Simulation summary

| formula | space group | case | observed | method | result |
|---|---|---|---|---|---|
| TiPt2In | P4/mmm | keeping the ScPt2In lattice | - | LDA | calculated band gap E_g 0.00 eV |
| CaInLiS3 | C2/m | - | - | r²SCAN+rVV10 | electron effective mass m* 0.92 m_0 |
| BaGaAlS4 | P4/nbm | - | - | r2SCAN | electron effective mass m* 0.40 m_0 |
| Ti2Ge | I4/mmm | - | - | PBEsol | basal-plane resistivity scaling figure of merit (ρ_0λ) 29.12 10⁻¹⁶ Ω m²; ρ × λ parallel to the c axis 14.39 10⁻¹⁶ Ω m² |
| La2CdSi | Pmmm | - | - | PBEsol | formation energy from the elements -0.47 eV per atom |
| Hf3TaAl2 | P-3m1 | - | - | HSE06 | N(E) within ~0.4 eV of E_F 0.641 states/eV per atom |
| NbAu2 | I4/mmm | - | NbAu2 (P6/mmm): volume = 16.69 Å³/atom (diffraction) | r2SCAN | mean atomic volume 17.5 Å³ per atom |
| VTiSiC3 | P3m1 | at 3 GPa | - | r2SCAN | calculated band gap E_g 0.00 eV |